Calculated properties

CuBiSCl2 (Cmcm), neutral Bi interstitial, 30-atom cell, from the pure elements by MACE-MPA-0+D3(BJ) (machine-learned potential) -> E<sub>f</sub> 2.14 eV
(001)-oriented Hf<sub>3</sub>CN<sub>2</sub> surface (Immm), 4.8-Å-thick slab by GGA-PBEsol -> surface formation energy 3.00 J/m^2
SnHgSe<sub>3</sub> (P3m1), atomically thin sheet, number of layers: 1 by PBEsol+D3 -> theoretical band gap 0.00 eV
Mg<sub>4</sub>I<sub>5</sub>Br<sub>3</sub> (Cm) by LDA -> theoretical band gap 3.45 eV
(10-10)-oriented Al<sub>2</sub>InScO<sub>6</sub> surface (P-3m1), 5.6-Å-thick slab by GGA-PBEsol -> theoretical band gap 2.38 eV
(001)-oriented Ti<sub>4</sub>ZrN<sub>5</sub> surface (I4/m), 6.4-Å-thick slab by PW91 -> E<sub>vac</sub> − E<sub>F</sub> 2.58 eV
ReWS<sub>3</sub>Te (P2<sub>1</sub>/m), atomically thin sheet, layer count 3 by r2SCAN+rVV10 -> cleaving energy 0.39 J/m^2
(11-20)-oriented CaSr<sub>2</sub>F<sub>6</sub> surface (P-3m1), 7.9-Å-thick slab by PBE+D4 -> conduction band minimum below the vacuum level 0.93 eV
(11-20)-oriented silicon carbide surface (P6<sub>3</sub>/mmc), 7.1-Å-thick slab by GGA-PBEsol -> E<sub>vac</sub> − E<sub>F</sub> 5.38 eV [experimental value: SiC (4H, P63mc): work function = 4.5 eV]
(001)-oriented GeSiO<sub>4</sub> surface (P2<sub>1</sub>/c), 4.7-Å-thick slab by GGA-PBE -> nearest-neighbor distance averaged over all atoms 1.658 angstrom, z<sub>max</sub> − z<sub>min</sub> of the slab's atomic positions 4.012 angstrom, minimum interatomic distance 1.617 angstrom
GeSi<sub>7</sub> (Pm), phosphorus substituting for silicon (site 4 of 7), 14.3% P doping by r²SCAN -> unit-cell edge length a 6.208 angstrom, cell length b 3.847 angstrom, cell parameter along the c axis 6.696 angstrom, average nearest-neighbor distance at the 4-coordinate dopant site 2.339 angstrom, ΔV/V (per-atom volumes) -1.969 %
ThS<sub>3</sub> (P2<sub>1</sub>/m) by LDA -> theoretical band gap 1.73 eV
AlIn<sub>2</sub>PAs<sub>2</sub> (P3m1) by GGA-PBE -> bulk modulus B 59 GPa
Mg2CdZnS4 (R-3m), (11-20) surface, 7.4 Å film by GGA-PBEsol -> surface formation energy 0.71 J/m^2
2H beta-gallium selenide, atomically thin sheet, layer count 3 by PBE+D3(BJ) -> cleaving energy 0.30 J/m^2
CdHgZnTe3 (Imm2), (010) surface, 4.6 Å film by GGA-PBE -> conduction band minimum below the vacuum level 3.70 eV
(11-20)-oriented BiIn<sub>2</sub> surface (P6<sub>3</sub>/mmc), 8.3-Å-thick slab by GGA-PBE -> nearest-neighbor distance averaged over all atoms 3.187 angstrom, z<sub>max</sub> − z<sub>min</sub> of the slab's atomic positions 5.501 angstrom, minimum interatomic distance 3.018 angstrom
Fe (Fm-3m), (001) surface, 8.5 Å film by GGA-PBE (remark: doubtful) -> E<sub>vac</sub> − E<sub>F</sub> 4.53 eV [experimental value: Fe (Im-3m): work function = 4.67 eV ((001) face)]
(100)-oriented Ni<sub>2</sub>LaGe<sub>2</sub> surface (I4/mmm), 4.2-Å-thick slab by PW91 -> density of states within about 0.2 eV of the Fermi energy 0.889 states/eV per atom
(0001)-oriented potassium oxide surface (P-3), 18.1-Å-thick slab by PBE+D3(BJ) (remark: doubtful: it includes the strain energy of another functional's geometry) -> surface formation energy 0.35 J/m^2
Ga<sub>4</sub>InP<sub>5</sub> (I-4) by GGA-PBEsol -> E<sub>f</sub> -0.36 eV/atom
Sb3AsSe3 (R3m), neutral As vacancy, 28-atom cell, from the pure elements by GGA-PBEsol -> E<sub>f</sub> 1.29 eV
(11-20)-oriented NbTaC surface (P3m1), 4.7-Å-thick slab by GGA-PBEsol -> density of states within about 0.2 eV of the Fermi energy 0.796 states/eV per atom
ZrTiSi2, (100) film, about 7 Å thick (on the ordered crystal's own axes), with Ta for the outermost Ti by HSEsol (remark: doubtful: this k-mesh is coarse for a metal) -> E<sub>vac</sub> − E<sub>F</sub> 3.84 eV
GaAl2P3 (Imm2), (100) surface, 3.9 Å film by r²SCAN -> theoretical lowest direct bandgap 2.627 eV
SnGe5Si2 (P3m1), B substituting for Si (site 2 of 2), 1 in 8 by GGA-PBEsol -> ΔE<sub>sub</sub> 0.97 eV
ruthenium aluminide, slab model of the (110) surface, ~11 Å thick, outermost Al replaced by Ta by WC (remark: doubtful) -> density of states within about 0.2 eV of the Fermi energy 0.695 states/eV per atom
ZnLi<sub>2</sub>Si<sub>3</sub> (P3m1) by MACE-MPA-0 (machine-learned potential) -> single-crystal elastic constant C44 34.93 GPa
(100)-oriented MoWTa surface (I4mm), 9.5-Å-thick slab by LDA -> theoretical band gap 0.00 eV
MgZnSiO4 (Imma) by GGA-PBEsol -> hole effective mass m<sub>h</sub>* harmonically averaged over directions 1.134 mₑ
(11-20)-oriented GaCuSTe surface (R3m), 7.9-Å-thick slab by PBE+D3(BJ) -> conduction band minimum below the vacuum level 4.06 eV
Ti<sub>2</sub>Hf (C2/m) by r2SCAN+D3(BJ)-ATM+SOC (remark: doubtful: it includes the strain energy of another functional's geometry) -> E<sub>f</sub> 0.03 eV/atom